Computed values

Tm5Co2Sb (I4/mcm)
functional: DFT (PBE)
unit-cell edge length a: 7.455 Å
lattice constant c: 13.41 Å

CoNi3Si4 (R3), +1% biaxial strain in the (0001) plane
functional: DFT (PBE)
unit-cell edge length a: 6.425 Å
lattice constant c: 7.657 Å
theoretical density: 6.322 g/cm3
average nearest-neighbor distance: 2.362 Å
shortest Co nearest-neighbour distance: 2.308 Å
maximum distance from Co to its first-shell neighbors: 2.419 Å

MgLa2Ni2 (P4/mbm)
functional: DFT (PBE)
unit-cell edge length a: 7.589 Å
lattice constant c: 3.932 Å
expt.: a = 7.654 Å (Mo2FeB2 type)

NaHZnP2O7 (P-1)
functional: DFT (PBE)
unit-cell edge length a: 6.590 Å
length of lattice vector b: 6.626 Å
lattice constant c: 6.869 Å
theoretical density: 3.201 g/cm3
average nearest-neighbor distance: 1.567 Å
shortest Na nearest-neighbour distance: 2.386 Å

Fe5CoNi2B8 (Pm), +2% uniaxial strain along [100]
functional: DFT (PBEsol)
unit-cell edge length a: 5.342 Å
length of lattice vector b: 2.955 Å
lattice constant c: 7.837 Å
theoretical density: 7.275 g/cm3
average nearest-neighbor distance: 1.945 Å
shortest Co nearest-neighbour distance: 2.090 Å

thortveitite-type In2Ge2O7, uniaxial strain ∥ [010]: -2%
functional: DFT (PBEsol)
unit-cell edge length a: 6.703 Å
length of lattice vector b: 8.692 Å
lattice constant c: 4.988 Å
theoretical density: 5.684 g/cm3
average nearest-neighbor distance: 1.820 Å
shortest In nearest-neighbour distance: 2.119 Å
expt.: In2Ge2O7 (C2/m): a = 6.647, b = 8.773, c = 4.918 Å (300 K, X-ray diffraction, on the paper's own axes)

SnSi4C5 (P3m1), -0.8% biaxial strain in the (0001) plane
functional: DFT (PBEsol)
unit-cell edge length a: 3.149 Å
lattice constant c: 13.09 Å
theoretical density: 4.301 g/cm3
average nearest-neighbor distance: 1.897 Å
shortest Sn nearest-neighbour distance: 2.046 Å
maximum distance from Sn to its first-shell neighbors: 2.187 Å

t-HfO2, (001) in-plane biaxial strain of -3.6%
functional: DFT (PBEsol)
unit-cell edge length a: 3.424 Å
lattice constant c: 5.230 Å
theoretical density: 11.40 g/cm3
average nearest-neighbor distance: 2.020 Å
shortest O nearest-neighbour distance: 2.020 Å
maximum distance from O to its first-shell neighbors: 2.020 Å
expt.: unstrained HfO2 (phase not stated): density 10.2 g/cm³

Cd5ZnS3Se3 (P3m1), (0001) in-plane biaxial strain of +1%
functional: DFT (r2SCAN)
unit-cell edge length a: 4.226 Å
lattice constant c: 20.50 Å
theoretical density: 5.030 g/cm3
average nearest-neighbor distance: 2.538 Å
shortest Cd nearest-neighbour distance: 2.544 Å
maximum distance from Cd to its first-shell neighbors: 2.660 Å

W2MoSi6 (C222), +0.5% biaxial strain in the (001) plane
functional: DFT (PBEsol)
unit-cell edge length a: 4.596 Å
length of lattice vector b: 7.970 Å
lattice constant c: 6.569 Å
theoretical density: 8.725 g/cm3
average nearest-neighbor distance: 2.552 Å
shortest W nearest-neighbour distance: 2.568 Å

InGa3Al2N6 (P-4m2)
functional: DFT (PBE)
unit-cell edge length a: 3.236 Å
lattice constant c: 13.77 Å
theoretical density: 5.320 g/cm3
average nearest-neighbor distance: 1.960 Å
shortest Ga nearest-neighbour distance: 1.968 Å
maximum distance from Ga to its first-shell neighbors: 1.982 Å

TaNbCo6 (P-6m2), uniaxial strain ∥ [0001]: +1.2%
functional: DFT (PBEsol)
unit-cell edge length a: 5.083 Å
lattice constant c: 4.142 Å
theoretical density: 11.24 g/cm3
average nearest-neighbor distance: 2.444 Å
shortest Ta nearest-neighbour distance: 2.542 Å
maximum distance from Ta to its first-shell neighbors: 2.583 Å

LuIn2Bi2As (P-6m2), P = 1 GPa
functional: DFT (LDA)
unit-cell edge length a: 4.655 Å
lattice constant c: 10.77 Å
theoretical density: 7.374 g/cm3
average nearest-neighbor distance: 2.717 Å

La2LuScO6 (Pm)
functional: DFT (PBEsol)
unit-cell edge length a: 6.225 Å
length of lattice vector b: 4.010 Å
lattice constant c: 6.621 Å
theoretical density: 6.172 g/cm3
average nearest-neighbor distance: 2.128 Å
lattice angle β of the conventional cell: 104.8 deg

GaAlN2 (P3m1), (0001) in-plane biaxial strain of -2%
functional: DFT (PBE)
unit-cell edge length a: 3.110 Å
lattice constant c: 10.38 Å
theoretical density: 4.767 g/cm3
average nearest-neighbor distance: 1.909 Å
shortest Al nearest-neighbour distance: 1.896 Å
maximum distance from Al to its first-shell neighbors: 1.905 Å

MgZnO2 (Pmn21)
functional: DFT (PBEsol)
unit-cell edge length a: 3.269 Å
length of lattice vector b: 5.607 Å
lattice constant c: 5.175 Å
theoretical density: 4.260 g/cm3
average nearest-neighbor distance: 1.969 Å
closest interatomic contact involving zinc: 1.972 Å